DFT results

| Crystal | Symmetry | Case | Functional | Result | expt. |
|---|---|---|---|---|---|
| CaO3Po | Pnma | - | r2SCAN meta-GGA | elastic shear modulus 40 GPa; Young's modulus E 102 GPa | - |
| BaPt2O4 | P-1 | - | r2SCAN meta-GGA | elastic shear modulus 43 GPa; Young's modulus E 116 GPa | - |
| GeLa3Li3Ni2 | P-62m | - | r2SCAN meta-GGA | bulk elastic modulus 47 GPa | - |
| Sr3Cl2F4 | I4/mmm | - | r2SCAN meta-GGA | average volume per atom 18.6 A^3/atom | - |
| Mo6Se7 | P1 | - | r2SCAN meta-GGA | calculated Eg^dir 0.26 eV | - |
| CoZn | P4/mmm | - | r2SCAN meta-GGA | magnetization M 0.00 Bohr magnetons per atom | - |
| Ge4KLiP6Si2 | Pm | - | r2SCAN meta-GGA | density ρ 2.98 g/cc; formation energy ΔEcp relative to the most competing phases 4 meV/atom; E_coh per atom 3.70 eV/atom | - |
| MoRe2Ti | Fm-3m | - | r2SCAN meta-GGA | average volume per atom 15.1 A^3/atom | - |
| OsPt3Si2 | P-4m2 | - | r2SCAN meta-GGA | bulk elastic modulus 242 GPa | - |
| Li2Mo3Se4 | P1 | - | r2SCAN meta-GGA | formation energy from the elements -0.90 eV/atom | - |
| S3Sr5Te2 | R-3m | - | HSE06 hybrid DFT | calculated band gap 2.20 eV | - |
| Hg4MgS5 | I-4m2 | - | HSE06 with spin-orbit coupling where it matters, at 300 K | valence-band DOS effective mass md* from HSE06 1.32 m_0 | - |
| Ca3NSb | P6_3/mmc | nonmagnetic calculation | r2SCAN meta-GGA | density ρ 3.64 g/cc; E_coh per atom 3.99 eV/atom | - |
| BiKNa2Te3 | P2_13 | - | r2SCAN+rVV10 | magnetization M 0.00 Bohr magnetons per atom | - |
| InLaN2 | Pnma | - | HSE06 hybrid DFT | average volume per atom 15.3 A^3/atom | - |
| CoFe5Ga2 | P4/mmm | - | r2SCAN meta-GGA | density ρ 8.21 g/cc; formation energy ΔEcp relative to the most competing phases 23 meV/atom; E_coh per atom 4.35 eV/atom; DOS at EF 0.33 per eV per atom | - |
| Au3Cs2Cu3S4 | P-3m1 | - | r2SCAN+rVV10 | elastic shear modulus 9 GPa; Young's modulus E 22 GPa | - |
| CdInN3Ni9Sn | P3m1 | - | r2SCAN meta-GGA | bulk elastic modulus 203 GPa | - |
| In4Mg2Zr | I4/mmm | - | r2SCAN+rVV10 | magnetization M 0.00 Bohr magnetons per atom | - |
| Ag2Al2PbS8Sn3 | P2_1 | In on the Sn site | derived from HSE06, and from the study of a defect (r2SCAN+rVV10, against HSE06's band edges) | energy separation between the dopant's acceptor level and the closer band edge 1.04 eV | - |
| B6Ta5 | Cmmm | (101) surface | r2SCAN meta-GGA | vacuum work function 4.29 eV | - |
| C3Ge2HfTa3 | P3m1 | - | r2SCAN+rVV10 | magnetization M 0.00 Bohr magnetons per atom | - |
| Ba5Zn3 | I4/mcm | - | DFT (PBEsol) | elastic shear modulus 5 GPa; Young's modulus E 13 GPa | - |
| Hf3NRe3 | Fd-3m | (100) surface | DFT (PBEsol) | specific surface energy 3.12 J/m^2 | - |
| CSi | P2_1 | - | r2SCAN meta-GGA | average volume per atom 10.4 A^3/atom | CSi (R3m): volume 10.36 Å³/atom (diffraction) |
| Sc5Hf2Ta3Os10 | I4/mmm | (100) surface | DFT (PBEsol) | specific surface energy 2.86 J/m^2 | - |
| CdSc2Se4 | Fd-3m | - | r2SCAN+rVV10 | magnetization M 0.00 Bohr magnetons per atom | - |
| Al16Fe7Ti6 | Fm-3m | - | r2SCAN meta-GGA | bulk elastic modulus 122 GPa | - |
| Sr3AlO4F | P4/nmm | - | G0W0 from r2SCAN | calculated Eg (G0W0) 5.66 eV | - |
| CdGaLiMgO4 | Pc | H interstitial | the study of a defect in DD-RSH-CAM (with r2SCAN's lattice and size correction) | DD-RSH-CAM donor level of Hi below the conduction band minimum 0.19 eV; defect acceptor level above the VBM (DD-RSH-CAM) 5.38 eV; depth of the deepest CTL from the closest band edge (DD-RSH-CAM functional) 0.19 eV; DD-RSH-CAM formation energy of H_i⁺ at the VBM referenced to H2 gas -3.35 eV | - |
| PbPt | P6_3/mmc | - | r2SCAN meta-GGA | magnetization M 0.00 Bohr magnetons per atom | - |
| Al4Ge3O24Sb4Si | Pmm2 | - | r2SCAN+rVV10 | formation energy from the elements -2.31 eV/atom | - |